formula, symmetry, case, functional, remark, maximum zone-center phonon frequency (no LO-TO splitting) [cm^-1], observed
ordered Mg₀.₂₅Zn₀.₇₅O, P3m1, "biaxially strained by +2% in the (0001) plane, cell otherwise fixed", DFT (PBEsol), without LO-TO splitting, 558, -
C15 LaNi2, Fd-3m, -4.5% biaxial strain in the (001) plane, DFT (PBE), without LO-TO splitting, 248, -
TaNb₂AsP₂, Cm, -, PET-OMat-S (machine-learned potential), without LO-TO splitting, 395, -
ordered Ga₀.₆Al₀.₄Sb, R3m, -, DFT (PBE), without LO-TO splitting, 314, -
NbCo₂, Fd3̄m, -, DFT (PBEsol), without LO-TO splitting, 367, -
InVO₄, I4₁/amd, same cell size and shape as LuVO₄, PET-OMAD-S (machine-learned potential), without LO-TO splitting, 846, unstrained InVO4 (Cmcm): highest zone-centre phonon 918 cm⁻¹ (Raman)
WCu, Pm3̄m, -, PET-OMat-S (machine-learned potential), without LO-TO splitting, 196, -
Pb2HfTiO6, I4mm, -, MACE-MPA-0 (machine-learned potential), without LO-TO splitting, 769, -
ordered Ge₀.₇₅Si₀.₂₅, P4̄m2, -, r2SCAN meta-GGA, without LO-TO splitting, 405, -
2H-CuScO₂, -, -, DFT (PBEsol), without LO-TO splitting, 740, -
BiTeCl, -, "isolated sheet, uniaxial ε = +1.6% along the shortest lattice translation", DFT (PBEsol), without LO-TO splitting, 190, -
B2 CoAl, -, -, revPBE, without LO-TO splitting, 332, -
ordered Si₀.₅Ge₀.₅, P3m1, uniaxial [0001] strain of +1.5%, PET-OMat-S (machine-learned potential), without LO-TO splitting, 464, "Si0.5Ge0.5 (diamond-type random alloy, Fd-3m): highest zone-centre phonon 490 cm⁻¹ (film, 300 K, Raman scattering)"
CaBaHf2O6, Amm2, -, SevenNet-l3i5 (machine-learned potential), without LO-TO splitting, 769, -
β′-MgAg, -, -, EAM (force field), without LO-TO splitting, 236, -
rhombohedral Sb, -, -1% biaxial strain parallel to (0001), PBE+D3, without LO-TO splitting, 147, "unstrained Sb (A7 (Sb-I), R-3m): highest zone-centre phonon 149.8 cm⁻¹ (300 K, Raman spectroscopy)"